| Formula | Space group | Theory | V/N [Å³/atom] | measured |
|---|---|---|---|---|
| C9H12N4S | No. 2 | r²SCAN+rVV10 | 9.0 | - |
| NaNp2Cl8 | No. 12 | r²SCAN+U | 29.7 | - |
| C18H4F10N2O | P1 | r²SCAN+rVV10 | 11.0 | volume 12.02 Å³/atom (293 K, diffraction) |
| FrCu3TiS4 | No. 11 | r²SCAN | 23.0 | - |